How well do first-principles methods describe CaBe2Ge2-type YIr2Si2?

### Volume
| source | value | notes |
|---|---|---|
| r²SCAN+rVV10 | 16.47 Å³/atom | calculated |
| DFT (PBE) | 16.82 Å³/atom | calculated |
| DFT (PBEsol) | 16.35 Å³/atom | calculated |
| PET-OMat-S (machine-learned potential) | 16.83 Å³/atom | calculated |
| r2SCAN meta-GGA | 16.57 Å³/atom | calculated |
| experiment | 16.12 Å³/atom | 293 K, diffraction |

### Lattice constant a
| source | value | notes |
|---|---|---|
| r2SCAN meta-GGA | 4.111 Å | calculated |
| DFT (PBEsol) | 4.091 Å | calculated |
| experiment | 4.072 Å | 293 K, diffraction |
| experiment | 4.094 Å | powder XRD |

### Superconducting temperature
| source | value | notes |
|---|---|---|
| isotropic Eliashberg theory in r²SCAN | 1.9 K | calculated |
| anisotropic Eliashberg theory in r²SCAN | 2.1 K | calculated |
| experiment | 2.52 K | by heat capacity, on a polycrystal |